First-principles data

## tetragonal SrZrO3 [I4/mcm], at 3 GPa
r²SCAN results
volumetric change: -1.817 %

## cubic TaWNiAl [F-43m]
EAM (force field) results
min. optical phonon freq. at Γ (imag. as negative): 140.7 cm⁻¹

## tetragonal Hf2FeAl [P4/mmm]
PET-OMat-S (machine-learned potential) results
E_f: -0.30 eV/atom

## tetragonal Sc3Cu4 [I4/mmm], ε_biax = +1.6% in the (001) plane
HISS results
electronic density of states near the Fermi level (within about 0.2 eV): 0.344 states/eV per atom
DOS spin polarization near EF: 13.89 %
maximum site-projected spin moment: 0.290 Bohr magnetons

## tetragonal Y2PdMn3Al4 [P-4m2]
HSE results
E_f: -0.37 eV/atom

## orthorhombic PtSSe [I2_12_12_1]
r²SCAN results
calculated band gap: 0.00 eV

## orthorhombic AuZnGa2 [Cmcm]
GGA-PBEsol results
remark: without LO-TO splitting
highest Γ-point phonon frequency: 224 cm⁻¹

## monoclinic ScZrFeGe2 [C2/m]
GGA-PBEsol results
electronic density of states near the Fermi level (within about 0.2 eV): 0.717 states/eV per atom

## BaGe2 [P6/mmm]
WC results
remark: doubtful
Fermi-surface average of vF: 5.214 10⁵ m/s

## ZrNi2Si2 [I4/mmm], +2% biaxial strain in the (100) plane, other dimensions held
DFT-LDA results
electronic density of states near the Fermi level (within about 0.2 eV): 0.607 states/eV per atom

## tetragonal V2FePd5 [P-4m2]
MACE-MPA-0 (machine-learned potential) results
min. optical phonon freq. at Γ (imag. as negative): 100.7 cm⁻¹

## Ti2MoGe2Si4 [C222]
PET-OMAD-S (machine-learned potential) results
Voigt–Reuss–Hill shear modulus: 105.3 GPa
Young's modulus (Voigt–Reuss–Hill average): 255.6 GPa
polycrystalline Poisson's ratio ν (Hill average): 0.213
vL (polycrystal): 7.019 km s⁻¹
speed of sound (shear waves, polycrystal): 4.238 km s⁻¹
Debye temperature ΘD from the average sound velocity: 577.0 K

## TiS [P63/mmc], at 3 GPa
DFT-LDA results
Fermi-surface average of vF: 2.857 10⁵ m/s

## Ta [Im-3m], +2.25% shear strain between [001] and [110]
r2SCAN+rVV10 results
calculated band gap: 0.00 eV
measured: unstrained Ta (Im-3m): band gap 0 eV (a metal, no gap)

## monoclinic AuAg2Te2 [C2/m], ε_biax = -1.2% in the (010) plane
PET-MAD-S 1.6 (machine-learned potential) results
cell volume per atom: 24.4 Å^3/atom

## rhombohedral KBe2BO3Br2 [R32]
r²SCAN results
conduction-band effective mass: 0.43 m0

## tetragonal silver aluminium selenide [P-4m2], biaxially strained by +3% in the (001) plane, cell otherwise fixed
GGA-PBEsol results
onset of the high-absorption region (α ≥ 10/μm): 2.339 eV
R at 589 nm: 24.39 %
n(589 nm): 2.888
k (589 nm): 0.401
n(193 nm): 2.087
k (193 nm): 2.100
measured: unstrained AgAlSe2 (chalcopyrite, I-42d): refractive index 2.47

## orthorhombic HfPd6Ag [Cmmm], atomic ordering with Cmmm symmetry
GGA-PBEsol results
remark: doubtful: it relaxed to a cell whose proportions differ from the given one's by over 8%
E_f: -0.45 eV/atom

## monoclinic C12H9NOS2 [P2_1/c]
HISS results
calculated direct gap Eg,dir: 3.994 eV
hole effective mass (harmonic mean over directions): 1.975 m0

## Co3Ge2 [P4/mmm]
r²SCAN results
magnetic moment: 0.75 Bohr magnetons per atom

## rhombohedral HgAlSbS [R3m]
PET-OMat-S (machine-learned potential) results
min. optical phonon freq. at Γ (imag. as negative): 27.16 cm⁻¹

## tetragonal MgLa2CoC [P4/mmm], external pressure of 6 GPa
TM results
electronic density of states near the Fermi level (within about 0.2 eV): 0.684 states/eV per atom

## p-chloranil (C6Cl4O2), ε_biax = +0.75% in the (001) plane
DSH results
calculated band gap: 4.40 eV

## cubic tin(II) sulfide [Pm-3m]
WC results
E_f: -0.24 eV/atom
measured: SnS (Pnma): formation enthalpy -100 kJ/mol (298 K)

## trigonal CsScMnI6 [P312]
WC results
maximum site-projected spin moment: 4.389 Bohr magnetons

## RhC4N2H4Br2 [Cmmm]
DFT-LDA results
electronic density of states near the Fermi level (within about 0.4 eV): 0.219 states/eV per atom
maximum site-projected spin moment: 0.000 Bohr magnetons

## monoclinic SnCu2SbBi2 [Cm]
PET-MAD-S 1.6 (machine-learned potential) results
Voigt–Reuss–Hill shear modulus: 17.12 GPa
Young's modulus (Voigt–Reuss–Hill average): 46.91 GPa
polycrystalline Poisson's ratio ν (Hill average): 0.370
vL (polycrystal): 3.063 km s⁻¹
speed of sound (shear waves, polycrystal): 1.389 km s⁻¹
Debye temperature ΘD from the average sound velocity: 160.5 K

## NbMoIr6 [P-6m2], +2.4% uniaxial strain along [1-100], other dimensions held
r²SCAN results
E_strained − E_unstrained: 15.29 meV per atom
σ (uniaxial, tension positive): 13.63 GPa

## tetragonal Ca2IrNi3P4 [P-4m2]
HSE results
calculated band gap: 0.00 eV

## monoclinic Ca2MoRuO6 [C2/m]
GGA-PBEsol results
E_f: -2.19 eV/atom

## monoclinic Sc5SiSe4S [C2/m], ε_biax = -2% in the (001) plane
r²SCAN results
calculated band gap: 0.00 eV

## hexagonal Ti2Te [P6_3/mmc]
TM results
calculated band gap: 0.00 eV